## SrFeVF10 [Pc]
PBE+U results
lattice constant a: 5.775 Å
lattice constant b: 10.60 Å
lattice constant c: 7.677 Å
β of the conventional cell: 109.8 °

## 2H-copper indium oxide, biaxially strained by +1.2% in the (0001) plane
PET-OMAD-S+D3(BJ) (machine-learned potential) results
remark: without LO-TO splitting
highest zone-center phonon frequency: 721 cm-1
measured: unstrained CuInO2 (3-layer polytype, R-3m): highest zone-centre phonon = 678 cm⁻¹ (powder, Raman)

## bismuth monoselenide [#225]
MACE-MPA-0 (machine-learned potential) results
remark: doubtful: it includes the strain energy of another functional's geometry
formation energy: -0.17 eV/atom
measured: BiSe (P-3m1): formation enthalpy = -48.1 kJ/mol (298.15 K, direct synthesis calorimetry)

## PtVSi [#194], biaxially strained by -0.75% in the (0001) plane
rSCAN results
density of states within about 0.2 eV of the Fermi level: 0.605 states/eV per atom
spin polarisation near the Fermi level: 40.65 %
largest spin moment on one atom: 2.013 μB

## InAlN2 [#156], biaxially strained by +0.5% in the (0001) plane
r2SCAN+D3(BJ) results
volume: 12.9 Å³/atom

## GaAlSb2 [#156]
revPBE results
formation energy: -0.19 eV/atom

## Hf3ZrN4 [#65], biaxially strained by +1.5% in the (001) plane
PBE results
density of states within about 0.2 eV of the Fermi level: 0.300 states/eV per atom

## BaSrMg4As4 [#164]
PBE results
hole mass (harmonic mean over directions): 0.247 m_e

## Ta3Co3Ge2Si [P-6]
MACE-MPA-0 (machine-learned potential) results
volume: 13.8 Å³/atom

## BaSrZr2O6 [#160]
LDA results
mean electron effective mass: 0.57 m_e

## Nb5N6 [#193], biaxially strained by +2% in the (11-20) plane
r²SCAN results
remark: doubtful
density of states within about 0.4 eV of the Fermi level: 0.289 states/eV per atom

## BeAu2 [#139]
PBE results
remark: without LO-TO splitting
highest zone-center phonon frequency: 346 cm-1

## WMoSe4, sheet
PBEsol results
ionization energy: 5.27 eV

## Li2MnV3O8 [#160]
PET-OMat-S (machine-learned potential) results
remark: without LO-TO splitting
highest zone-center phonon frequency: 629 cm-1

## ZnSiCl6 [P3]
PBE results
volume: 23.9 Å³/atom

## Ta2S5 [#59]
PBEsol results
lowest optical phonon at the zone centre (negative if imaginary): 25.66 cm⁻¹

## TaAs [I41md]
PBE results
volume: 17.6 Å³/atom

## Cd7MgSe8 [P3m1]
LAK results
remark: doubtful: it includes the strain energy of another functional's geometry
formation energy: -0.89 eV/atom

## iron [#229], initial structure: Fmmm
PBEsol results
bulk modulus: 227 GPa
measured: bulk modulus = 169.8 GPa (293 K, soft iron)

## GaB2N2As [#8], biaxially strained by +1.2% in the (001) plane
LDA results
lattice constant a: 9.893 Å
lattice constant b: 3.055 Å
lattice constant c: 4.361 Å
density: 5.392 g/cm³
mean distance to the nearest neighbour: 1.717 Å
shortest distance from N to its first shell of neighbours: 1.560 Å

## tungsten trisulfide [#127]
PET-OMat-S (machine-learned potential) results
remark: doubtful: it relaxed to a cell whose proportions differ from the given one's by over 8%
volume: 40.2 Å³/atom

## Li6O2ClBr [P4/mmm]
PBEsol results
remark: doubtful
mean electron effective mass: 0.42 m_e

## IrPt3Si4 [Pm]
PBE results
volume: 15.1 Å³/atom

## CuTlSe2 [#122], biaxially strained by +0.75% in the (001) plane
SCAN results
computed band gap: 0.00 eV

## AuIn2Sn2Sb [#160], biaxially strained by -1.2% in the (0001) plane
PET-MAD-S 1.6 (machine-learned potential) results
energy relative to the unstrained cell: 1.335 meV/atom
mean in-plane stress, positive in tension: -0.659 GPa

## chromium nitride [#139], biaxially strained by -3% in the (001) plane
PBEsol results
density of states within about 0.4 eV of the Fermi level: 0.760 states/eV per atom
largest spin moment on one atom: 1.967 μB
mean in-plane stress, positive in tension: -24.64 GPa
measured: unstrained CrN (phase not stated): ordered moment = 2.36 μB (for Cr, 4.2 K, low-temperature distorted phase, neutron diffraction)

## TiSiC2 [#156]
PET-OMat-S (machine-learned potential) results
formation energy: -0.11 eV/atom

## zirconium titanate [#13], biaxially strained by +2.4% in the (001) plane
PBEsol results
lattice constant a: 5.608 Å
lattice constant b: 5.626 Å
lattice constant c: 5.642 Å
density: 4.335 g/cm³
mean distance to the nearest neighbour: 1.981 Å
shortest distance from Zr to its first shell of neighbours: 2.072 Å
measured: unstrained ZrTiO4 (orthorhombic, Pbcn): density = 5.06 g/cm³

## BaCaTi2O6 [P4/mmm], -2% uniaxial strain along [001]
PBE results
remark: doubtful
hole mass (harmonic mean over directions): 1.201 m_e

## VWS2Se2, sheet, constrained to the NbWS2Se2 lattice
r²SCAN results
remark: doubtful: the average over energy may be far from the value at the Fermi level itself, and can even change the other way
density of states within about 0.2 eV of the Fermi level: 0.425 states/eV per atom

## CdZn2Se3 [Cm], Imm2 order
PBE results
lattice constant a: 7.221 Å
lattice constant b: 12.48 Å
lattice constant c: 4.147 Å
density: 5.209 g/cm³
mean distance to the nearest neighbour: 2.514 Å

## In4GaAs2P3 [I-4m2]
PBE results
density: 4.835 g/cm³
mean distance to the nearest neighbour: 2.562 Å
lattice constant a: 4.213 Å
lattice constant c: 29.86 Å
mean distance from the P site to its 4 nearest neighbours: 2.581 Å